Formula & Space group & Case & Theory & Bulk modulus [GPa] & lab value \\
\hline
InGaPAs & I212121 & - & SevenNet-0 (machine-learned potential) & 59 & - \\
ZnSc$_2$O$_4$ & Fd$\bar{3}$m & - & GGA-PBEsol & 162 & - \\
rock salt GeS & - & - & GGA-PBEsol & 73 & GeS (alpha-SnS type, Pnma): bulk modulus = 40.7 GPa \\
wurtzite MgS & - & started as wurtzite & GGA-PBEsol & 58 & MgS (Fm-3m): bulk modulus = 78.9 GPa (powder, high-pressure equation of state) \\